Simulation summary

- Mn4 Pd1 Pt3 [I4/mmm], (112) face: DFT-r2SCAN γ_surf 2.01 J/m²
- Bi1 Ir2 O6 [P-31m], (0001) face: DFT-r2SCAN γ_surf 0.63 J/m²
- Ac1 Fe1 O6 Pa1 Sr1 [Pc]: r2SCAN+U first-step weight loss due to O2 release 1.1 %
- In2 Te5 V2 [P3m1]: r2SCAN+rVV10 (remark: the magnetic order is undecided) max. atomic moment 2.50 Bohr magnetons, spontaneous magnetization 0.00 T, magnitude of the spin polarisation of the Fermi-level density of states 0.00 %, magnetic energy difference ΔE = E_other − EFM (lowest-energy other order) -31 meV per magnetic atom
- Y3Al5O12 [Pm]: DFT-r2SCAN bulk modulus B0 135 GPa; vs expt.: Y3Al5O12 (Ia-3d): bulk modulus 185 GPa (single crystal, 295 K, from measured single-crystal elastic constants)
- Co1 Fe2 Ni2 Pt1 [P4/mmm]: DFT-r2SCAN cell volume per atom 12.0 A^3/atom
- Fe2 Mo3 [P4/m]: DFT-r2SCAN E_f 0.37 eV per atom
- B2 Co1 Cu1 O5 [P-1]: r2SCAN+U theoretical bandgap energy 1.08 eV
- Mn1 N1 Ti1 [P4/mmm]: DFT-PBEsol E_f -1.22 eV per atom
- Ca2 O6 Pd1 W1 [P2_1/c]: DFT-r2SCAN cell volume per atom 12.2 A^3/atom
- GaNbMoO7 [P-1]: r2SCAN+rVV10 cell volume per atom 11.2 A^3/atom
- Ga3 O6 Sc1 [P2/m]: DFT-r2SCAN cell volume per atom 11.1 A^3/atom
- Fe7Ge [Fm-3m], (311) surface: r2SCAN+rVV10 γ_surf 2.53 J/m²
- Cl1 S1 V1 [I4_1md]: PBEsol with ACBN0's U's average p-shell U value of the most electronegative anion from the ACBN0 functional 4.1 eV
- Y2Mn2Ni [Cmce]: DFT-r2SCAN max. atomic moment 3.59 Bohr magnetons, spontaneous magnetization 0.70 T, magnitude of the spin polarisation of the Fermi-level density of states 45 %, magnetic energy difference ΔE = E_other − EFM (lowest-energy other order) 17 meV per magnetic atom
- As1 La4 O2 [P-3]: r2SCAN+rVV10 max. atomic moment 0.25 Bohr magnetons, spontaneous magnetization 0.00 T, magnitude of the spin polarisation of the Fermi-level density of states 0.00 %, magnetic energy difference ΔE = E_other − EFM (lowest-energy other order) -20 meV per magnetic atom